Q: What does DFT (LDA) give for a sheet of SnSSe [P-3m1] (4 layers)?
A: The ionization potential is 5.95 eV.

Q: What does PBE+U give for TiHfSr₂O₆(100) [I4/m, #87] (11.3 Å thick film)?
A: The ionization potential is 5.82 eV.

Task: estimate the DFT (PBEsol) result for a sheet of Bi5SbSe9.
Answer: ionization potential 5.72 eV

Task: estimate the DFT (PBEsol) result for the (010) surface of Ga3As2Sb [Cc] (3.6 Å film).
Answer: ionization potential 5.20 eV

Task: estimate the HSE06@PBE result for a free-standing 2D crystal of InBiSe₃ [R3m, #160] (layer count 2) (remark: doubtful).
Answer: ionization potential 5.56 eV

Task: estimate the DFT (PBE) result for chalcopyrite GaAgSe₂(110) (8.4 Å thick film).
Answer: ionization potential 5.64 eV

Q: What does DFT (PBE) give for InCuO₂(112̄0) [P3m1, #156] (3.5 Å thick film)?
A: The ionization potential is 5.05 eV.

Task: estimate the DFT (LDA) result for a (110)-oriented film of CdTe (thickness ≈ 9 Å, Se substituted for the outermost Te).
Answer: ionization potential 5.67 eV

Q: What does PBEsol+D3 give for a free-standing 2D crystal of InSbSeTe₂?
A: The ionization potential is 5.29 eV.

Q: What does WC give for a free-standing 2D crystal of litharge (PbO) (layer count 3)?
A: The ionization potential is 3.96 eV.

Task: estimate the DFT (r2SCAN) result for the (001) surface of wulfenite (PbMoO4) [I41/a] (9.0 Å film).
Answer: ionization potential 7.20 eV

Task: estimate the DFT (r2SCAN) result for a free-standing 2D crystal of α-SnS [Pnma, #62] (layer count 3).
Answer: ionization potential 4.49 eV
In experiments on SnS (Pnma), the ionisation energy is 4.71 eV (single crystal, 300 K, XPS).

Q: What does DFT (PBEsol) give for ZrSiC₂(112̄0) [R3m, #160] (8.3 Å thick film)?
A: The ionization potential is 3.41 eV.

Q: What does hybrid DFT (HSE06) give for B₃NP₂(100) [Imm2, #44] (7.5 Å thick film)?
A: The ionization potential is 6.14 eV.

Task: estimate the HSE06@PBE result for the (0001) surface of lonsdaleite (C) [P63/mmc] (8.3 Å film, hydrogen-capped).
Answer: ionization potential 3.93 eV

Task: estimate the HSE06@PBE result for a free-standing 2D crystal of ordered GeS₀.₅Se₀.₅ [Pmc2₁, #26] (1-layer-thick film).
Answer: ionization potential 4.93 eV
When GeS0.5Se0.5 (alloy, Pnma) is measured, the ionisation energy is 5.6 eV (XPS).

Task: estimate the DFT (r2SCAN) result for Ga₂Cs₂Br₃Cl₃(110) [Fmm2, #42] (7.5 Å thick film).
Answer: ionization potential 5.91 eV

Q: What does DFT (PBEsol) give for the (11-20) surface of In4GaP3Sb2 [R3m] (8.5 Å film)?
A: The ionization potential is 4.88 eV.

Task: estimate the HSE06@PBE result for antifluorite Li₂Te(110) (11.5 Å thick film).
Answer: ionization potential 5.58 eV

Task: estimate the PBE+D3(BJ) result for a sheet of 1T-HfS2 [P-3m1] (4 layers).
Answer: ionization potential 6.30 eV

Task: estimate the PBE0@PBE result for GeSi₂N₄(010) [P2₁/m, #11] (4.4 Å thick film).
Answer: ionization potential 7.15 eV

Task: estimate the r2SCAN+rVV10 result for a sheet of Hf4Se3S5 [Cm] (1 layer).
Answer: ionization potential 6.25 eV

Q: What does HSE06@PBE give for a (110)-oriented film of SrS (thickness ≈ 8 Å, Ba substituted for the outermost Sr)?
A: The ionization potential is 4.22 eV.

Q: What does HSE06@PBE give for ordered AlP₀.₅As₀.₅(112̄0) [R3m, #160] (7.9 Å thick film)?
A: The ionization potential is 5.96 eV.

Task: estimate the r2SCAN+rVV10 result for the (001) surface of high-temperature clinoenstatite (MgSiO₃) (9.8 Å thick film).
Answer: ionization potential 6.47 eV

Q: What does HSE06@PBE give for wurtzite SiC(101̄0) (10.7 Å slab, dangling bonds saturated with H)?
A: The ionization potential is 5.55 eV.

Q: What does DFT (PBE) give for the (11-20) surface of MgLa2TiO6 [R-3] (5.6 Å film)?
A: The ionization potential is 5.76 eV.

Q: What does DFT (PBE) give for a free-standing 2D crystal of Sc₄Sb₄SeS₅Te₆ (remark: doubtful)?
A: The ionization potential is 5.51 eV.

Q: What does DFT (LDA) give for a free-standing 2D crystal of ordered In₀.₅Ga₀.₅S [P3m1, #156] (1-layer-thick film) (remark: doubtful)?
A: The ionization potential is 6.27 eV.

Q: What does DFT (PBE) give for a (001)-oriented film of OsSe₂ (thickness ≈ 9 Å, S substituted for the outermost Se)?
A: The ionization potential is 4.92 eV.

Q: What does DFT (LDA) give for a sheet of Bi2PCl2I [Pmn21] (1 layer)?
A: The ionization potential is 5.24 eV.

Task: estimate the LAK result for Ag₃PS₄(100) [Pmn2₁, #31] (11.3 Å thick film).
Answer: ionization potential 5.91 eV